When SnSi<sub>5</sub> (C2/m, #12) is calculated with ωB97X, the calculated band gap E<sub>g</sub> is 4.86 eV.

We ran HSE06 hybrid DFT on CsRb<sub>3</sub>Te<sub>2</sub> (P-4m2, #115) and found that its calculated band gap E<sub>g</sub> is 2.54 eV.

When LaNiPdAs<sub>2</sub> (I-4m2, #119) is calculated with HSE06 hybrid DFT, the calculated band gap E<sub>g</sub> is 0.00 eV.

In experiments on MgGeN2 (Pna21), the band gap is 4.28 eV (film, optical transmittance). We ran N12-SX on MgGeN<sub>2</sub> (R3m, #160) (under biaxial strain of +2% in the (10-10) plane) and found that its calculated band gap E<sub>g</sub> is 1.49 eV.

In the lab, InP (P63mc) shows a band gap of 1.42 eV (nanostructure, 300 K, photoluminescence). We ran TASK on wurtzite InP (P6<sub>3</sub>mc, #186) (ε = -2.4% along [11-20], all other strain components zero) and found that its calculated band gap E<sub>g</sub> is 1.88 eV.

We ran HSE06 hybrid DFT on CsAuZnTe<sub>2</sub> (Cmme, #67) and found that its calculated band gap E<sub>g</sub> is 2.19 eV.

When CuAlGaS3Br (Cm) (+4.5% shear strain between [001] and [010]) is calculated with HSE06 hybrid DFT, the calculated band gap E<sub>g</sub> is 2.45 eV.

When NiCu<sub>3</sub>In<sub>2</sub> (P-3m1, #164) (under biaxial strain of +2.4% in the (10-10) plane) is calculated with DFT (PBEsol), the calculated band gap E<sub>g</sub> is 0.00 eV.

When Mg<sub>3</sub>ZnSn<sub>2</sub>O<sub>8</sub> (P-3m1, #164) is calculated with r2SCAN meta-GGA, the calculated band gap E<sub>g</sub> is 2.17 eV.

When La<sub>4</sub>O<sub>4</sub>TeS (Cmmm, #65) ((100)-plane biaxial strain: +1.6%, cell clamped out of plane) is calculated with B3PW91, the calculated band gap E<sub>g</sub> is 3.62 eV.

When ZrTiC<sub>2</sub> (Pmmn, #59) is calculated with r²SCAN+SOC, the calculated band gap E<sub>g</sub> is 0.00 eV.

When Fr<sub>2</sub>KTl<sub>3</sub>Cl<sub>6</sub> (Amm2, #38) is calculated with r²SCAN+rVV10 (remark: doubtful: this method may have relaxed the cell to another structure than the given one), the calculated band gap E<sub>g</sub> is 3.29 eV.

We ran DFT-LDA on La<sub>3</sub>RuZn<sub>2</sub> (P4/mmm, #123) (under biaxial strain of -2.4% in the (001) plane) and found that its calculated band gap E<sub>g</sub> is 0.00 eV.

We ran DFT (PBEsol) on B19 TiPd (Pmma) (+2.4% biaxial strain in the (100) plane) and found that its calculated band gap E<sub>g</sub> is 0.00 eV.

We ran r2SCAN meta-GGA on CdPb<sub>2</sub>S<sub>3</sub> (Immm, #71) and found that its calculated band gap E<sub>g</sub> is 0.90 eV.

We ran DFT (PBEsol) on Ca<sub>4</sub>AsTe<sub>2</sub>Cl (I4/mmm, #139) (at the lattice parameters of Ca<sub>4</sub>SbTe<sub>2</sub>Cl) and found that its calculated band gap E<sub>g</sub> is 1.42 eV.

When Pd<sub>5</sub>In (P-6m2, #187) (at the lattice parameters of Ag<sub>5</sub>In) is calculated with HSE06 hybrid DFT, the calculated band gap E<sub>g</sub> is 0.00 eV.

We ran r²SCANh on Mg<sub>3</sub>Ga<sub>2</sub>O<sub>6</sub> (R3m, #160) (under biaxial strain of -1.6% in the (0001) plane) and found that its calculated band gap E<sub>g</sub> is 4.33 eV.

We ran GW (G0W0@HSE06) on InSnS<sub>3</sub> (P-31m, #162) (at the lattice parameters of InGeS<sub>3</sub>) and found that its calculated band gap E<sub>g</sub> is 1.49 eV.

When Sr<sub>2</sub>CaTe<sub>3</sub> (P-3m1, #164) is calculated with PBEsol+D3(BJ), the calculated band gap E<sub>g</sub> is 1.68 eV.

When LaAlSe<sub>2</sub> (Pmn2<sub>1</sub>, #31) is calculated with LDA (VWN), the calculated band gap E<sub>g</sub> is 1.11 eV.

When Sc2InC (R3m) is calculated with r2SCAN meta-GGA, the calculated band gap E<sub>g</sub> is 0.00 eV.

When Sr<sub>4</sub>PBiO (I4mm, #107) is calculated with r²SCAN-L, the calculated band gap E<sub>g</sub> is 1.35 eV.

We ran PBE0-1/3 on Rb<sub>3</sub>KSe<sub>2</sub> (P-4m2, #115) and found that its calculated band gap E<sub>g</sub> is 3.90 eV.